Computed values

According to r2SCAN+DMFT at 600 K with a fixed double counting, paramagnetic, TaMnCo2Sb2 (I-42d) (double counting: fixed, kelvin: 600) has a paramagnet's gap by DMFT of 0.0 eV, a paramagnet's largest lasting local moment along one axis by DMFT of 3.70 μB and a largest instantaneous local moment along one axis by DMFT of 3.84 μB. According to r2SCAN+DMFT at 600 K with U = 8 eV, paramagnetic, perovskite CdVO3 (Pnma, No. 62) (u: 8.0, double counting: following, kelvin: 600) has a paramagnet's gap by DMFT of 0.0 eV, a paramagnet's largest lasting local moment along one axis by DMFT of 1.00 μB and a largest instantaneous local moment along one axis by DMFT of 1.51 μB. At the r2SCAN+DMFT at 600 K with a fixed double counting, paramagnetic level, FeCoSb (F-43m, No. 216) (double counting: fixed, kelvin: 600) shows a paramagnet's gap by DMFT of 0.0 eV, a paramagnet's largest lasting local moment along one axis by DMFT of 2.50 μB and a largest instantaneous local moment along one axis by DMFT of 2.74 μB. According to r2SCAN+DMFT at 600 K, paramagnetic, V2SiS4 (Pnma, No. 62) (double counting: following, kelvin: 600) has a paramagnet's gap by DMFT of 1.8 eV, a paramagnet's largest lasting local moment along one axis by DMFT of 2.92 μB and a largest instantaneous local moment along one axis by DMFT of 3.06 μB. At the r2SCAN+DMFT at 600 K, paramagnetic level, Sr2LaV2O7 (I4/mmm, No. 139) (double counting: following, kelvin: 600) shows a paramagnet's gap by DMFT of 0.0 eV. In the lab, Mn2AlB2 (Cmmm) shows a band gap of 0 eV (metallic, no gap). At the r2SCAN+DMFT at 600 K with a fixed double counting, paramagnetic level, MAB phase manganese aluminum boride (double counting: fixed, kelvin: 600) shows a paramagnet's gap by DMFT of 0.0 eV. According to r2SCAN+DMFT at 600 K with a fixed double counting, paramagnetic, Fe2MnSn (P4/mmm, No. 123) (double counting: fixed, kelvin: 600) has a paramagnet's gap by DMFT of 0.0 eV. According to r2SCAN+DMFT at 600 K, paramagnetic, cubic perovskite BaNbO3 (double counting: following, kelvin: 600) has a paramagnet's gap by DMFT of 0.0 eV and a mass enhancement by DMFT of 1.26. According to r2SCAN+DMFT at 600 K with a fixed double counting, paramagnetic, CaLu2Rh2GeSi2 (Cmcm, No. 63) (double counting: fixed, kelvin: 600) has a paramagnet's gap by DMFT of 0.0 eV, a mass enhancement by DMFT of 1.04, an electronic heat capacity coefficient γ by DMFT, per formula unit of 8.9 mJ/(mol K²), a paramagnet's largest lasting local moment along one axis by DMFT of 0.01 μB and a largest instantaneous local moment along one axis by DMFT of 1.14 μB. At the r2SCAN+DMFT at 600 K, paramagnetic level, Ba3Nb8HO13 (Cmmm) (double counting: following, kelvin: 600) shows a paramagnet's gap by DMFT of 0.0 eV, a mass enhancement by DMFT of 1.12, an electronic heat capacity coefficient γ by DMFT, per formula unit of 11.5 mJ/(mol K²), a paramagnet's largest lasting local moment along one axis by DMFT of 0.10 μB and a largest instantaneous local moment along one axis by DMFT of 1.52 μB. According to r2SCAN+DMFT at 600 K with a fixed double counting, paramagnetic, Fe3Zn (P42/mcm) (double counting: fixed, kelvin: 600) has a paramagnet's gap by DMFT of 0.0 eV. According to r2SCAN+DMFT at 600 K with a fixed double counting, paramagnetic, ScFeP (Pnma, No. 62) (double counting: fixed, kelvin: 600) has a paramagnet's gap by DMFT of 0.0 eV. At the r2SCAN+DMFT at 600 K, paramagnetic level, pyrochlore La2Ir2O7 (double counting: following, kelvin: 600) shows a paramagnet's gap by DMFT of 0.0 eV. According to r2SCAN+DMFT at 600 K, paramagnetic, cubic LaCuO3 (double counting: following, kelvin: 600) has a paramagnet's gap by DMFT of 0.0 eV. At the r2SCAN+DMFT at 600 K with a fixed double counting, paramagnetic level, CsTi3O6 (C2/m, No. 12) (double counting: fixed, kelvin: 600) shows a paramagnet's gap by DMFT of 0.0 eV. According to r2SCAN+DMFT at 600 K with a fixed double counting, paramagnetic, MnGa3 (P42/mnm) (double counting: fixed, kelvin: 600) has a paramagnet's gap by DMFT of 0.0 eV.